Computed values

Calculations on β-B₂HfO₅ with r²SCAN+D4 yield a formation energy from the elements of -3.08 eV atom⁻¹.
Calculations on lanthanum rhodium oxide (LaRhO₃) (Pnma, No. 62) with GGA-PBE yield a cell length a of 5.850 Å, a lattice constant b of 7.927 Å and a c of 5.515 Å. In the lab, LaRhO3 (Pnma) shows a = 3.94 Å (perovskite type, on the paper's own axes).
Calculations on AlCNb₂ MAX phase with r²SCAN0 yield a single-crystal elastic constant C33 of 332 GPa, a single-crystal elastic constant C44 of 153 GPa and a single-crystal elastic constant C66 of 86.4 GPa.
Calculations on orthorhombic SiSe2 (Ibam) (on the r2SCAN+rVV10 structure) with G0W0 from r²SCAN, plus r²SCAN's shift by spin-orbit coupling yield a theoretical band gap of 3.49 eV. In experiments on SiSe2 (phase not stated), the band gap is 2.4 eV.
With revPBE, we obtain for Mn3Sn (P63/mmc) a formation energy from the elements of 0.09 eV atom⁻¹.
With RPBE, we obtain for fluorite calcium difluoride (remark: of the electrons alone, at long wavelengths) an index of refraction of 1.49 and a birefringence of 0.000. In experiments on CaF2 (Fm-3m), the refractive index is 1.434 (fluorite, visible light). In experiments on CaF2 (Fm-3m), the size of the birefringence is 0.0025 (evaporated film, from columnar microstructure, optic axis normal to film).
Calculations on bcc elemental barium with HSE06 yield a cell length a of 5.118 Å. Experimentally, Ba (Im-3m) has a = 5.02 Å (bcc).
Calculations on demicheleite-(Cl) (BiSCl) (Pnma) with vdW-DF-cx yield a formation energy from the elements of -0.76 eV atom⁻¹. Experimentally, BiSCl (Pnma) has a formation enthalpy of -208 kJ/mol (give or take 0.023, at 298 K, from decomposition pressures).
With QSGW, we obtain for O₆RbScSe₂ (P6₃mc, No. 186) (on the r2SCAN structure) a theoretical band gap of 8.59 eV. Measurements on it find an optical gap of 4.9 eV (298 K, UV-vis diffuse reflectance).
Calculations on thallium bismuth disulfide (TlBiS₂) (R-3m, No. 166) (on the r2SCAN+rVV10 structure) with QSGW with the vertex yield a theoretical min. direct gap of 0.97 eV. Experimentally, TlBiS2 (R-3m) has a band gap of 0.4 eV.
With MACE-MPA-0 (a learned potential that was trained on PBE), at its own relaxed structure and not DFT's, we obtain for Ga₂Y (P6/mmm, No. 191) a V/N of 21.2 Å³ per atom. In experiments on it, the volume is 21.10 Å³/atom (diffraction).
Calculations on hexagonal MnPtGa (P63/mmc) with OFR2 yield a V/N of 14.6 Å³ per atom. Experimentally, it has a volume of 15.08 Å³/atom (diffraction).
Calculations on A15 vanadium-gallium with BEEF-vdW yield a V/N of 13.8 Å³ per atom.
Calculations on Au₂Sc (I4/mmm, No. 139) with MS2 yield a cell length a of 3.513 Å and a c of 8.718 Å. Measurements on it find a = 3.508, c = 8.725 Å (MoSi2 type).
With revPBE, we obtain for 9R-BaRuO3 (R-3m) a V/N of 14.5 Å³ per atom. When it is measured, the volume is 13.78 Å³/atom (diffraction).
Calculations on zinc-blende GaP (F-43m) with optB88-vdW yield an isotropic shear modulus of 50.7 GPa, an effective isotropic Young modulus Y of 124 GPa, an aggregate Poisson's ratio of 0.227, a single-crystal elastic constant C11 of 124 GPa, a single-crystal elastic constant C12 of 52.2 GPa and a single-crystal elastic constant C13 of 52.2 GPa. Experimentally, GaP (F-43m) has a shear modulus of 56 GPa (polycrystal, 298 K), a Young's modulus of 139 GPa (polycrystal, 298 K), a Poisson's ratio of 0.307 (zincblende), a C11 of 141.2 GPa (cubic ZnS structure) and a C12 of 62.03 GPa (zinc blende, 300 K).